First-principles data

trigonal SrBi2O6 (#162), +4.5% biaxial strain in the (10-10) plane by vdW-DF-cx (remark: without LO-TO splitting) => top optical phonon 521 cm⁻¹
scheelite-type LuVO4 (I41/a), -1% biaxial strain in the (110) plane by DFT (r2SCAN) (remark: without LO-TO splitting) => top optical phonon 851 cm⁻¹ [experiment: unstrained LuVO4 (I41/a): highest zone-centre phonon 830 cm⁻¹ (Raman)]
tetragonal TiPd7 (#139), +2.4% biaxial strain in the (100) plane by PET-OMAD-S (machine-learned potential) (remark: without LO-TO splitting) => top optical phonon 224 cm⁻¹
trigonal Li2BaSrAs2 (#164) by N12 (remark: without LO-TO splitting) => top optical phonon 352 cm⁻¹
CsTlGeCl5Br (Imm2) by rev-vdW-DF2 (remark: without LO-TO splitting) => top optical phonon 278 cm⁻¹
tetragonal AcSBr (#129) by vdW-DF2 (remark: without LO-TO splitting) => top optical phonon 238 cm⁻¹
NaGaIn2Cl6 (R-3) by DFT (PBEsol) (remark: without LO-TO splitting) => top optical phonon 286 cm⁻¹
CrB-type YSi (#63), -1.5% biaxial strain in the (100) plane by MACE-MPA-0 (machine-learned potential) (remark: without LO-TO splitting) => top optical phonon 311 cm⁻¹